Calculated properties

In the lab, undoped TiO2 (anatase, I41/amd) shows a band gap of 3.14 eV (powder, single-beam photoacoustic spectroscopy). HSE06 predicts that an Ag_{Ti} center in anatase TiO2 (sublattice concentration 1/10) (remark: doubtful) has a calculated largest gap near EF of 1.645 eV.
HSE06+D3(BJ) gives SiS2 (P21/c) a calculated largest gap near EF of 4.115 eV and a calculated energy of the lowest unoccupied state relative to the highest occupied state of 4.115 eV.
N12-SX predicts that Zn3HgCd4Se8 (Cm) has a calculated largest gap near EF of 1.344 eV and a calculated energy of the lowest unoccupied state relative to the highest occupied state of 1.344 eV.
HSE06 predicts that CuYO3 (Pnma) has a calculated largest gap near EF of 1.644 eV and a calculated energy of the lowest unoccupied state relative to the highest occupied state of 1.644 eV.
HSE06 gives a neutral Li interstitial in Na2PdO3 (C2/m) (36-atom cell) a calculated largest gap near EF of 1.899 eV, a calculated energy of the lowest unoccupied state relative to the highest occupied state of 1.899 eV, a total magnetic moment per cell of 1 μ_B and a highest spin moment of any atom of 0.599 μ_B.
vdW-DF-cx predicts that Fe2NaK3O8 (P-3m1) has a calculated largest gap near EF of 0.805 eV and a calculated energy of the lowest unoccupied state relative to the highest occupied state of 0.805 eV.
Experimentally, CdO (Fm-3m) has an optical gap of 2.3 eV (direct). HSE06 gives CdO (I4/mcm) a calculated largest gap near EF of 1.013 eV and a calculated energy of the lowest unoccupied state relative to the highest occupied state of 1.013 eV.
PBEsol predicts that a Na_{Rb} center in AuRbC2 (P4/mmm) (sublattice concentration 1/8) has a calculated largest gap near EF of 1.844 eV and a calculated energy of the lowest unoccupied state relative to the highest occupied state of 1.844 eV.
GW (G0W0 from r²SCAN) predicts that BeMgSi2As4 (I-4) has a calculated largest gap near EF of 1.693 eV and a calculated energy of the lowest unoccupied state relative to the highest occupied state of 1.693 eV.
HSE06 predicts that Ga substituting for Al (site 2 of 2) in BaAl4O7 (Pmn21) (12.5% Ga) has a calculated largest gap near EF of 5.776 eV and a calculated energy of the lowest unoccupied state relative to the highest occupied state of 5.776 eV.
HSE06 predicts that ZnCdMg2O4 (P-4m2) has a calculated largest gap near EF of 2.929 eV and a calculated energy of the lowest unoccupied state relative to the highest occupied state of 2.929 eV.
DD-PBE0 predicts that a Sc_{In}^0 center (site 2 of 2) in AlIn2Sc5N8 (P2/m) (calculated in a cell of 32 atoms) has a calculated largest gap near EF of 1.808 eV and a calculated energy of the lowest unoccupied state relative to the highest occupied state of 1.808 eV.
r2SCAN predicts that HgCd6Se7 (R3m) has a calculated largest gap near EF of 0.562 eV and a calculated energy of the lowest unoccupied state relative to the highest occupied state of 0.562 eV.
HSE06 predicts that an As_{In}^0 center in Al3InAs4 (I212121) (calculated in a cell of 32 atoms) has a calculated largest gap near EF of 0.327 eV and a calculated energy of the lowest unoccupied state relative to the highest occupied state of 0.327 eV.
HSE06 gives NiBaSe2O8 (R-3) a calculated largest gap near EF of 5.302 eV, a calculated energy of the lowest unoccupied state relative to the highest occupied state of 5.302 eV and a highest spin moment of any atom of 1.781 μ_B.
r²SCAN+D3(BJ) gives a Zn_{Cd}^0 center in Zn3CdS3Se (Amm2) (calculated in a cell of 32 atoms) a calculated largest gap near EF of 1.764 eV and a calculated energy of the lowest unoccupied state relative to the highest occupied state of 1.764 eV.